Calculated properties

| Compound | Space group | Case | Functional | Remark | Result | measured |
|---|---|---|---|---|---|---|
| Mg3Au2Ag | P4/mmm | - | DFT-HSE06 | - | computed E_gap 0.00 eV | - |
| ZnPtHf₄ | P4/mmm | - | DFT-r2SCAN | - | volume 19.4 Å^3/atom | - |
| ordered In₁.₅Al₀.₅S₃ | Cm | at 4 GPa | HSE06+D3 | without LO-TO splitting | highest Γ-point phonon frequency 561 1/cm | - |
| PdBa₃O₄ | I4/mmm | - | GAM | doubtful | directionally averaged hole effective mass (harmonic mean) 2.679 m0 | - |
| Zn₄AuPtLa₂ | Amm2 | - | HSE12 | - | volume 20.7 Å^3/atom | - |
| Pd₇Fe₂ | Fmmm | - | DFT-r2SCAN | - | volume 14.5 Å^3/atom | - |
| W₂VNb | F-43m | - | rSCAN | - | density of states within about 0.2 eV of the Fermi energy 0.794 states/eV per atom; average vF 5.826 10⁵ m/s | - |
| Be₂SrN₂ | I4/mcm | on the lattice of BaBe2N2 | MN12-SX | - | computed E_gap 1.95 eV | - |
| Au₄V | Fmmm | - | DFT-HSE06 | - | volume 16.6 Å^3/atom | - |
| Ti₄CuRh₃ | P4/mmm | - | rev-vdW-DF2 | - | ΔHf -0.57 eV/atom | - |
| AuCa₂N | R3m | - | DFT-r2SCAN | - | ΔHf -0.91 eV/atom | - |
| CuMn₂Si | P4/mmm | - | PET-OMat-S (machine-learned potential) | without LO-TO splitting | highest Γ-point phonon frequency 330 1/cm | - |
| SrSi₂ | R-3m | - | DFT-r2SCAN | - | computed E_gap 0.00 eV | SrSi2 (P4332): band gap 0.04 eV (polycrystal, electrical transport) |
| PdNb₂ | Fmmm | - | HSE12s | - | volume 16.6 Å^3/atom | - |
| BiZn₃Sr₃As₂H₃ | R3 | at 5 GPa | DFT-PBEsol | - | computed minimum direct band gap 1.078 eV | - |
| BiBaCs | P4/nmm | - | optB88-vdW | - | max. Γ phonon freq. (computed cell) 106.7 1/cm | - |
| GaAgCaTe₃ | Cm | - | DFT-PBEsol | doubtful: the gap is so narrow that the bands may be inverted | directionally averaged hole effective mass (harmonic mean) 0.460 m0 | - |
| ordered Cd₀.₅Hg₀.₅Te | Pmm2 | - | DFT-r2SCAN | - | ΔHf -0.38 eV/atom | - |
| Be₂KBO₃F₂ | R32 | -0.75% biaxial strain in the (10-10) plane | HSE06+BSE | - | binding energy Eb of the lowest-energy direct exciton 1.345 eV; real part of the complex refractive index at 589 nm with excitonic effects 1.556 | unstrained Be2KBO3F2 (R32): refractive index 1.477 (single crystal, at 656.3 nm, in the basal plane) |
| ordered In₀.₄Ga₀.₄Al₀.₂N | Imm2 | - | PET-OMAD-S+D3(BJ) (machine-learned potential) | - | B0 166 GPa | - |
| Sr2ZnO2Br2 | C2/m | -1% biaxial strain in the (100) plane | DFT (LDA) | - | E(ε) − E(0) 1.066 meV per atom; mean in-plane stress σ∥ (positive = tensile) -0.864 GPa | - |
| HfVCN | P4/nmm | - | BEEF-vdW | - | density of states within about 0.2 eV of the Fermi energy 0.452 states/eV per atom | - |
| InZnNiTi | F-43m | - | DFT-r2SCAN | without LO-TO splitting | highest Γ-point phonon frequency 226 1/cm | - |
| Zr6Ta3Ir2Rh | Cmmm | +0.75% biaxial strain in the (100) plane | DFT-r2SCAN | - | volume 19.1 Å^3/atom | - |
| GaAgSiSe₄ | I-4 | - | PET-OMAD-S (machine-learned potential) | - | ΔHf -0.42 eV/atom | - |
| Zn₂Mg₂BeTe₅ | R3m | - | DFT-r2SCAN | - | lowest ω_opt(Γ) (< 0 if imaginary) 27.99 1/cm; direction-averaged optical dielectric constant 6.404; long-wavelength index of refraction (isotropic average) 2.531 | - |
| InZnIrZr | F-43m | - | DFT-HSE06 | - | Hill-averaged shear modulus GH 35.44 GPa; VRH Young's modulus 98.89 GPa; C11 168.1 GPa; C12 152.1 GPa; C44 83.66 GPa; Poisson's ratio νH in the Hill approximation 0.395 | - |
| SnZnCa₂N | P4/mmm | - | MACE-MPA-0 (machine-learned potential) | - | B0 60 GPa | - |
| Sn₂Rh | I4/mcm | - | HISS | - | computed E_gap 0.00 eV | band gap 0 eV (C16, a metal, no gap) |
| Ca3Pt4Zn | I4/mmm | - | DFT-PBEsol | - | lowest ω_opt(Γ) (< 0 if imaginary) 58.42 1/cm | - |
| W₃Ti | Cmcm | - | DFT-HSE06 | doubtful: it includes the strain energy of another functional's geometry | ΔHf 0.01 eV/atom | - |
| Mo₂WTaS₈ | P3m1 | +1.5% biaxial strain in the (0001) plane | HISS | - | density of states within about 0.4 eV of the Fermi energy 0.150 states/eV per atom | - |